KNa3Al4Se6 [C2/m] | HSE06 | computed minimum vertical gap between the valence and conduction bands 2.81 eV | computed SOC-corrected band gap 2.64 eV
Zr4SiC2 [Cmcm] | r²SCAN, with faces that a learned potential relaxed and DFT didn't | formation energy of a 5 nm nanoparticle from MLIP-relaxed slabs (no DFT relaxation) -0.592 eV atom⁻¹
TiO2 [Fd-3m] | r²SCAN | bulk modulus 99 GPa [experiment: TiO2 (tetragonal): bulk modulus = 210.2 GPa (single crystal, 293 K, Reuss value from single-crystal elastic constants)]
orthorhombic Ba1 O3 Zn2 [Immm, #71] | HSE06 | E_form -1.88 eV atom⁻¹
orthorhombic Al2 Ni1 Y1 [Cmcm, #63] | r²SCAN | E_form -0.68 eV atom⁻¹
monoclinic Bi1 O4 Te1 [Cc, #9] | r²SCAN | average volume per atom 14.0 Å³/atom
cubic Gd1 Mg1 Ni4(210) [F-43m, #216] | r²SCAN | specific surface energy 1.87 J/m^2
orthorhombic As1 Se4 Th5 [Immm, #71] | r²SCAN+rVV10 | E_form -1.72 eV atom⁻¹
trigonal Bi2 Ge2 Te5 [P-3m1, #164] | HSE06+D3 | E_form -0.17 eV atom⁻¹ [experiment: formation enthalpy = -210 kJ/mol (powder, 298 K, EMF of concentration cells)]
wurtzite InP [P6_3mc, #186], Cu in an interstitial position | r²SCAN+rVV10 | relaxation volume of one Cu interstitial 13.7 Å^3 | Cu-induced change in net cell magnetic moment (one atom added) 0.00 μB
tetragonal Cs1 Ir1 P1 [P4/nmm, #129] | vdW-DF3-opt2 | density ρ 6.44 g cm⁻³ | signed distance to the hull of all other phases (positive above) -6 meV atom⁻¹ | density of states at the Fermi level 0.55 per eV per atom
monoclinic Hg1 Se3 Zn2 [Cc, #9], neutral Zn-site vacancy | r²SCAN+rVV10 | ΔM_tot per vacancy 0.00 μB
orthorhombic Al5 Ge1 Ru6 [Cmmm, #65] | r²SCAN+rVV10 | E_form -0.66 eV atom⁻¹
4Hb-TaS2 [P63/mmc] | r²SCAN+rVV10 | energy per unit area required to peel a layer from the bulk 24.48 meV/Å^2
tetragonal Fe4 Nb4 Si7(301) [I4/mmm, #139] | r²SCAN | specific surface energy 2.28 J/m^2
triclinic Fe9 Ga7 O24 [P1, #1] | r²SCAN+U | net magnetization 0.00 Bohr magnetons per atom